## Zr3Cu2O [P4132], (210) surface
r2SCAN+rVV10 results
surface formation energy: 1.94 J m-2

## BGGSe [P1, #1]
r2SCANh results
net magnetic moment μ: 0.00 μ_B/atom

## layered perovskite Sr₂VO₄
r2SCAN+U results
crystal density: 5.16 g/cc
energy above the convex hull of competing phases: -10 meV per atom

## LaWN3 [R3c]
HSE06+D3 results
formation energy: -1.13 eV atom⁻¹

## ZrTi₂C(010) [Cmmm, #65]
r2SCAN results
electron work function: 3.28 eV

## Heusler ScPd₂Sn [Fm3̄m, #225]
r2SCAN results
mean atomic volume: 17.5 Å³/atom
experiment: volume 17.19 Å³/atom (diffraction)

## HfNiBi [Pmma]
r2SCAN, for the best-conducting or the mean polarisation results
remark: above a zero of ε1 at 3.87 eV that is too damped to count
first plasmon energy Ep (best-conducting or mean polarisation): 15.96 eV

## RaZn₂O₃ [Immm, #71]
HSE06 results
formation energy: -1.79 eV atom⁻¹

## Ga₂Si₂O₇ [C2/c, #15], temperature: 300
r2SCAN results
direction-averaged phonon thermal conductivity of the isotopically pure crystal at 300 K from the Boltzmann transport equation with r2SCAN: 12.54 W/mK
r2SCAN BTE 4ph share of heat-carrying phonon scattering at T = 300 K: 9.8 %
κ-weighted median phonon MFP (r2SCAN, BTE, 300 K): 114.0 nm

## Lu₅Ni₂Sn [I4/mcm, #140], NM calculation
r2SCAN results
mean atomic volume: 22.6 Å³/atom

## ordered Hf₀.₂Zr₀.₈N(001) [I4/m, #87]
r2SCAN results
surface formation energy: 1.59 J m-2

## manganese(II) aluminate spinel
HSE06, on the structure from r2SCAN+U, of the electrons alone, at long wavelengths results
double refraction: 0.000
n: 1.802
experiment: refractive index 1.848 (spinel, at 589 nm)

## Ag2BeSiTe4 [I-4], gap: HSE06, wavelength: 589, thickness: 500
an independent-particle absorption spectrum (r2SCAN, shifted to HSE06's gap) results
calculated optical absorption edge minus bandgap: 0.39 eV
real part of the complex refractive index at 589 nm: 3.46
Δn(589 nm): 0.022

## TaSi2 [I4/mmm]
r2SCAN results
formation energy: -0.38 eV atom⁻¹
experiment: TaSi2 (hexagonal, P6222): formation enthalpy -119.3 kJ/mol

## NdBi₃O₆ [R3, #146]
r2SCANh results
formation energy: -1.79 eV atom⁻¹

## Sc₂Ti₂O₇ [C2/m, #12]
HSE06 results
mean atomic volume: 13.0 Å³/atom